compound, space group, case, experimental value, functional, mean atomic volume [A^3/atom]
Mg2V2O7, C2/m, -, Mg2V2O7 (P-1): volume 12.13 Å³/atom (diffraction), MACE-MPA-0 (machine-learned potential), 13
Ag3SO4F, P-43m, -, -, MS-B86bl, 15
AlTi2N, "R-3m, #166", -, -, DFT-PBEsol, 13
PdCoZr4, "I422, #97", -, -, EAM (force field), 20
InPt5, "P-62m, #189", -, -, optB86b-vdW, 16
Sn2CN4, "Aea2, #41", uniaxial strain ε = +2.4% along [001], -, DFT-PBEsol, 19
ordered In0.5Ga0.5As, "Cmmm, #65", -, -, r2SCAN-L, 27
RuIrGe, "P-62m, #189", -, -, DFT-r2SCAN, 15